DFT results

LiYTi2O6 (space group R3) by GGA-PBEsol => calculated minimum vertical band gap 3.199 eV
Ru4Ni2Pd3 (space group Immm) by MACE-MPA-0 (machine-learned potential) => V/N 13.8 A^3/atom
V₄AlB₅ (space group Amm2, orthorhombic) by r²SCAN => d_max from V to its first coordination shell 2.374 Å
NpSi₃ (space group P4/mmm, tetragonal), (001) biaxial strain, ε∥ = +2.4%, ε⊥ = 0 by r²SCAN => magnetic moment per atom 0.00 μB per atom
B2 nickel monoaluminide (space group Pm3̄m, cubic) by AM05+SOC => incompressibility 172 GPa; vs observed: bulk modulus 158 GPa
Pb₂SSe (space group R3̄m, rhombohedral) by revTPSS (remark: doubtful: it includes the strain energy of another functional's geometry) => E_form -0.55 eV per atom
HfCo₄Ge₆ (space group I4̄2m, tetragonal), uniaxially strained by +0.5% along [110] by GGA-PBEsol => V/N 14.5 A^3/atom
In₅SbAs₄ (space group I4/mmm, tetragonal), 2 GPa by PET-OMAD-S (machine-learned potential) => V/N 23.0 A^3/atom